Computed values

DFT-LDA run on NbPtS₄ (C2/m, #12), at 0.5 GPa finished: density of states within about 0.2 eV of the Fermi level = 0.615 states/eV per atom
HSE06@PBE run on SiGe₃C₄ (P-43m, #215) finished: computed smallest direct gap = 2.522 eV
MACE-MPA-0 (machine-learned potential) run on Ca3PbO (Pm-3m), on the lattice of Ba3PbO finished: bulk modulus = 4 GPa
PBE+D3 run on Sr₂HgP₂ (Ibam, #72) finished: hole mass (harmonic mean over directions) = 0.308 m_e
GLLB-SC run on TiSn₃S₈ (R-3m, #166), +2.25% biaxial strain in (0001), no Poisson relaxation finished: computed smallest direct gap = 1.390 eV
MACE-MPA-0 (machine-learned potential) run on B₁₃C₂ (R-3m, #166) finished: volume = 7.4 Å³ per atom
DFT (PBE) run on KFeHf2O6 (Amm2) finished: largest spin moment on one atom = 3.895 μB
PET-MAD-S 1.6 (machine-learned potential) run on CuAu-type InGaAs₂, under biaxial strain of -0.75% in the (001) plane (remark: without LO-TO splitting) finished: highest zone-center phonon = 241 cm⁻¹
HSE06@PBE run on ZnHgS2 (P3m1), on the lattice of CdHgS2 finished: computed smallest direct gap = 1.009 eV
WC run on Hf₃TiW₈ (R3m, #160), uniaxial strain ε = +1.6% along [0001] finished: computed band gap = 0.00 eV
DFT (PBEsol) run on GaCl2 (Pnna), +3% biaxial strain in the (001) plane finished: computed smallest direct gap = 3.609 eV
TPSS run on CoAg (P-6m2) finished: density of states within about 0.2 eV of the Fermi level = 0.671 states/eV per atom, mean Fermi velocity = 4.741 10⁵ m/s, spin polarisation near the Fermi level = -56.37 %, largest spin moment on one atom = 1.831 μB
LDA (VWN) run on Ni₂GeSi (Pmc2₁, #26), uniaxial strain ε = -1% along [010] finished: density of states within about 0.2 eV of the Fermi level = 0.266 states/eV per atom
PET-OMat-S+D3(BJ) (machine-learned potential) run on Sb₂STe₂ (R3m, #160) finished: volume = 29.0 Å³ per atom
DFT (PBE) run on TaVC (P3m1, #156) finished: volume = 12.6 Å³ per atom
DFT (PBEsol) run on PbSe, isolated sheet, isotropic in-plane strain of +2.4% finished: electron affinity = 3.43 eV
PW91 run on body-centered cubic Nb finished: volume = 18.0 Å³ per atom; vs observed: volume = 18.56 Å³/atom (diffraction)
DFT (PBE) run on PrFe₅Ge (P6₃/mmc, #194) finished: volume = 14.7 Å³ per atom
PET-OMat-S (machine-learned potential) run on CoFe₂O₄ (Fd-3m, #227), at 20 GPa finished: volume = 9.4 Å³ per atom
TPSS run on MgSiAs₂ (Pna2₁, #33) finished: computed band gap = 1.52 eV; vs observed: MgSiAs2 (I-42d): band gap = 1.83 eV
MACE-MPA-0 (machine-learned potential) run on IrCo₂PdSi₈ (P4/mmm, #123) finished: formation energy = -0.42 eV per atom
SevenNet-0 (machine-learned potential) run on PbCd₃Se₄ (R3m, #160) finished: elastic constant C44 = 5.72 GPa, Poisson's ratio (Hill average) = 0.394, longitudinal speed of sound in a polycrystal = 3.002 km/s, transverse speed of sound in a polycrystal = 1.257 km/s, elastic Debye temperature = 133.2 K
optB86b-vdW run on TaTi₃Si₃Ge (Pm, #6) finished: density of states within about 0.2 eV of the Fermi level = 0.472 states/eV per atom
DFT (PBEsol) run on YCuOS (P-6m2, #187) finished: lowest optical phonon at the zone centre (negative if imaginary) = -127.5 cm⁻¹
DFT (r2SCAN) run on Ac2ZnSn (Fm-3m), +1% biaxial strain in the (001) plane finished: lowest optical phonon at the zone centre (negative if imaginary) = 78.91 cm⁻¹
WC run on SrCu₂As₂ (P-3m1, #164) finished: density of states within about 0.2 eV of the Fermi level = 0.666 states/eV per atom
DFT (PBEsol) run on CdIn2Se4 (Ama2) finished: energy relative to the I-4 order = 17.08 meV/atom
DFT (PBEsol) run on CaF₂ (Fm-3m, #225), under biaxial strain of -1% in the (001) plane finished: volume = 13.1 Å³ per atom; vs observed: unstrained CaF2 (Fm-3m): volume = 13.59 Å³/atom (diffraction)
DFT (r2SCAN) run on Ga₃As₂Sb (I-4m2, #119) finished: volume = 24.7 Å³ per atom
BLYP run on W₄VN₅ (I4/m, #87), at 4.5 GPa finished: spin polarisation near the Fermi level = 56.00 %
DFT-LDA run on TiSiO₄ (F-43m, #216) finished: formation energy = -3.07 eV per atom
DFT (PBE) run on PbTiO₃ (R3m, #160), in the unit cell of BaTiO₃ finished: static dielectric constant = 137.9; vs observed: unstrained PbTiO3 (perovskite, P4mm): static permittivity = 190 (practical ceramic, possibly modified)